Simulation summary

rigid-ion Morse (force field) predicts that BaSr2O3 [Immm] has a K_0 of 55 GPa.

HSE06+D3(BJ) gives Mo2W2S7Se [P3m1] ((0001) in-plane biaxial strain of +1.5%) a min. optical phonon freq. at Γ (imag. as negative) of 23.18 cm-1.

MACE-MPA-0 (machine-learned potential) gives GaCuIrMg [F-43m] a formation energy from the elements of -0.29 eV/atom.

PBEsol gives CoSc [Pm-3m] a cell volume per atom of 14.5 A^3/atom. Experimentally, it has a volume of 15.55 Å³/atom (diffraction).

PBEsol gives Nb3Hf [Fm-3m] a C44 of 24.51 GPa, a Drude plasma energy ħω_p averaged over directions of 7.880 eV, a product of resistivity and electron mean free path, averaged over directions of 4.224 10⁻¹⁶ Ω m², a VRH Poisson's ratio of 0.413, a polycrystalline P-wave velocity of 4.378 km s⁻¹ and an isotropic aggregate V_S of 1.686 km s⁻¹.

LDA predicts that Ga2IrCu [Fm-3m] has a formation energy from the elements of -0.20 eV/atom.

HSE06+D3(BJ) predicts that SbAsP2 [Cm] (remark: doubtful: it relaxed to a cell whose proportions differ from the given one's by over 8%) has a cell volume per atom of 22.3 A^3/atom.

HSE06 gives CuAcOTe [P4/nmm] ((001) in-plane biaxial strain of +2%) a theoretical bandgap of 2.11 eV.